{"compound": "SnCdNSb", "space_group": "P3m1, No. 156", "method": "MS2", "computed VBM–CBM gap [eV]": 0.0}
{"compound": "In₄B₄As₃Sb₅", "space_group": "Pmm2, No. 25", "method": "r2SCAN meta-GGA", "computed VBM–CBM gap [eV]": 0.0}
{"compound": "t-lanthanum orthovanadate", "experimental value": "LaVO4 (P21/c): optical gap = 3.4 eV (roughly, from a Tauc plot that assumes an indirect gap, at room temperature, by diffuse reflectance, on a polycrystal)", "method": "HSE06 hybrid DFT", "computed VBM–CBM gap [eV]": 4.5}
{"compound": "cubic perovskite calcium titanium oxide", "system": "+1% equibiaxial strain in (001)", "experimental value": "unstrained CaTiO3 (Pnma): band gap = 3.6 eV (approximate)", "method": "HSEsol", "computed VBM–CBM gap [eV]": 3.2}
{"compound": "rutile titania", "space_group": "P4₂/mnm, No. 136", "system": "-1.5% equibiaxial strain in (001)", "experimental value": "unstrained TiO2 (rutile, P42/mnm): band gap = 3.0 eV (bulk)", "method": "DFT (PBE)", "computed VBM–CBM gap [eV]": 1.9}
{"compound": "WSSe", "system": "sheet", "method": "LAK", "computed VBM–CBM gap [eV]": 1.7}
{"compound": "NbTa₂C₃", "space_group": "P3m1, No. 156", "system": "lattice parameters set to Ta₂NbN₃ values", "method": "r2SCAN meta-GGA", "computed VBM–CBM gap [eV]": 0.0}
{"compound": "TlGaSSe", "space_group": "R3m", "method": "HSE06@PBE", "remark": "doubtful: the step to a band edge, which was taken from another method's bands, may not hold here", "computed VBM–CBM gap [eV]": 0.0}
{"compound": "ordered ZnS₀.₅Se₀.₅", "space_group": "P3m1, No. 156", "method": "DFT (PBEsol)", "computed VBM–CBM gap [eV]": 1.5}
{"compound": "SnHf₂O₆", "space_group": "P3̄m1, No. 164", "method": "HSE06@PBE", "computed VBM–CBM gap [eV]": 4.2}
{"compound": "potassium lutetium sulfide (KLuS₂)", "space_group": "R3̄m, No. 166", "experimental value": "optical gap = 4.03 eV (at room temperature, by photoluminescence excitation, on Eu-doped single-crystalline platelets)", "method": "TASK", "computed VBM–CBM gap [eV]": 3.7}
{"compound": "GaBO₂S", "space_group": "Ima2, No. 46", "system": "shear strain of +3.6% between the [010] and [001] directions", "method": "GW (G₀W₀@PBEsol)", "computed VBM–CBM gap [eV]": 3.3}
{"compound": "VNb₂TaO₁₀", "space_group": "Pm, No. 6", "system": "-1% uniaxial deformation along [010]", "method": "r2SCAN meta-GGA", "computed VBM–CBM gap [eV]": 1.8}
{"compound": "Nb₅P₆", "space_group": "P6₃/mcm, No. 193", "system": "-1.5% equibiaxial strain in (0001)", "method": "DFT (PBEsol)", "computed VBM–CBM gap [eV]": 0.0}
{"compound": "MoVNbO₈", "space_group": "Cm, No. 8", "system": "+2% uniaxial deformation along [001]", "method": "DFT (PBEsol)", "computed VBM–CBM gap [eV]": 1.0}
{"compound": "Mo₂NbW", "space_group": "Imm2, No. 44", "method": "rev-vdW-DF2", "computed VBM–CBM gap [eV]": 0.0}
{"compound": "cotunnite-type barium dihydride", "system": "+2.4% uniaxial deformation along [100]", "method": "HSE06@PBE", "computed VBM–CBM gap [eV]": 3.8}
{"compound": "AlAuO₃", "space_group": "C2/c, No. 15", "method": "DFT (PBEsol)", "computed VBM–CBM gap [eV]": 1.3}
{"compound": "Sn2GeSiO8", "space_group": "Cmmm", "system": "-1.2% uniaxial strain along [001]", "method": "r2SCAN meta-GGA", "computed VBM–CBM gap [eV]": 2.2}
{"compound": "ZrPbSr₂O₆", "space_group": "P4/mmm, No. 123", "method": "DFT-LDA", "computed VBM–CBM gap [eV]": 0.8}
{"compound": "ordered Hf₀.₅Zr₀.₅O₂", "space_group": "I4̄m2, No. 119", "system": "shear strain of +3% between the [110] and [001] directions", "method": "r2SCAN meta-GGA", "computed VBM–CBM gap [eV]": 4.7}
{"compound": "Ga2TeSe", "space_group": "P3m1", "system": "-0.8% biaxial strain in the (0001) plane", "experimental value": "GaTe0.5Se0.5 (alloy, monoclinic, C2/m): band gap = 1.8 eV (nanostructure, photoluminescence)", "method": "HSE06@PBE", "computed VBM–CBM gap [eV]": 1.1}
{"compound": "TaScSr₂O₆", "space_group": "C2/c, No. 15", "system": "ε_biax = +1.5% in the (001) plane, all other strains zero", "method": "r2SCAN+D3(BJ)", "computed VBM–CBM gap [eV]": 3.9}
{"compound": "TaSbO₅", "space_group": "Cmcm, No. 63", "system": "under 6 GPa", "method": "HSE06@PBE", "computed VBM–CBM gap [eV]": 3.9}
{"compound": "Co₆WTa", "space_group": "P4/mmm, No. 123", "system": "-0.8% equibiaxial strain in (001)", "method": "rSCAN", "computed VBM–CBM gap [eV]": 0.0}
{"compound": "InAlSb2", "space_group": "Pmm2", "method": "RPBE", "computed VBM–CBM gap [eV]": 0.0}
{"compound": "Cu2SnS3", "space_group": "Cc", "system": "-1.6% uniaxial strain along [010]", "method": "DFT-LDA", "computed VBM–CBM gap [eV]": 0.0}
{"compound": "ordered AlSe₀.₅S₀.₅", "space_group": "P6̄m2, No. 187", "system": "ε_biax = +4.5% in the (0001) plane, all other strains zero", "method": "DFT-LDA", "computed VBM–CBM gap [eV]": 1.0}
{"compound": "HgZn5S4Se2", "space_group": "Cm", "method": "HSE06@PBE", "computed VBM–CBM gap [eV]": 1.8}
{"compound": "H₃Cu₂O₃Br", "space_group": "R3̄m, No. 166", "method": "DFT-LDA", "computed VBM–CBM gap [eV]": 0.0}
{"compound": "GeSnSe4", "system": "sheet", "method": "DFT (PBEsol)", "computed VBM–CBM gap [eV]": 0.2}
{"compound": "YKS₂", "space_group": "R3̄m, No. 166", "system": "+1% uniaxial deformation along [112̄0]", "experimental value": "YKS2 (R-3m): band gap = 4.01 eV (doped, band edge in photoluminescence excitation)", "method": "WC", "computed VBM–CBM gap [eV]": 2.1}